| Formula | Space group | System | Theory | Atomic volume [Å³/atom] | lab value |
|---|---|---|---|---|---|
| 3C-carborundum | F-43m, No. 216 | - | GGA-PBEsol | 10.4 | volume 10.35 Å³/atom (diffraction) |
| Si | C2/m | at 1 GPa | r²SCAN | 20.7 | Si (Fd-3m) at ambient pressure: volume 20.02 Å³/atom (298 K, diffraction) |